Simulation summary

compound	space group	case	lab value	functional	remark	top optical phonon [cm⁻¹]
tetragonal Ti2Ta2N3	I4/mmm	-	-	HSE06 hybrid DFT	without LO-TO splitting	634
orthorhombic K2Li2TiSe4	C222	under +2.25% shear between [100] and [001]	-	r²SCAN+D3(BJ)-ATM	without LO-TO splitting	464
rhombohedral Na2TiTeO6	R3	-	-	r2SCAN meta-GGA	without LO-TO splitting	699
tetragonal CaVNiAs2	I-4m2	-	-	MACE-MPA-0 (machine-learned potential)	without LO-TO splitting	245
tetragonal V3Mo5	P4/mmm	16 GPa	-	PET-OMat-S (machine-learned potential)	without LO-TO splitting	324
CdAl4As4S	R3m	-	-	DFT (PBEsol)	without LO-TO splitting	446
tetragonal Rh5Ag	P4/mmm	4 GPa	-	DFT (PBEsol)	without LO-TO splitting	249
PbO2	I41/amd	-	PbO2 (P42/mnm): highest zone-centre phonon 653 cm⁻¹ (Raman)	DFT (PBEsol)	without LO-TO splitting	605
cubic AlNbO4	F-43m	6 GPa	-	r2SCAN meta-GGA	without LO-TO splitting	1122
half-Heusler HfCoBi	-	-	-	DFT (PBEsol)	without LO-TO splitting	222
tetragonal SrCaLa4In2N2	I4/mmm	+1.2% [110] uniaxial strain	-	r2SCAN meta-GGA	without LO-TO splitting	379
monoclinic GaSeCl	P2_1/m	-	-	r²SCAN+D3(BJ)	without LO-TO splitting	425
monoclinic AgZnAlTe3	Cm	-	-	PET-OMat-S+D3(BJ) (machine-learned potential)	without LO-TO splitting	333
cubic TaCu2In	Fm-3m	under biaxial strain of +3% in the (110) plane, other dimensions fixed	-	r2SCAN meta-GGA	without LO-TO splitting	169
tetragonal GdOF	P4/nmm	-	-	r2SCAN meta-GGA	without LO-TO splitting	530
La3AuS6	P-1	-2.4% biaxial strain in the (001) plane	-	PET-OMat-S (machine-learned potential)	without LO-TO splitting	342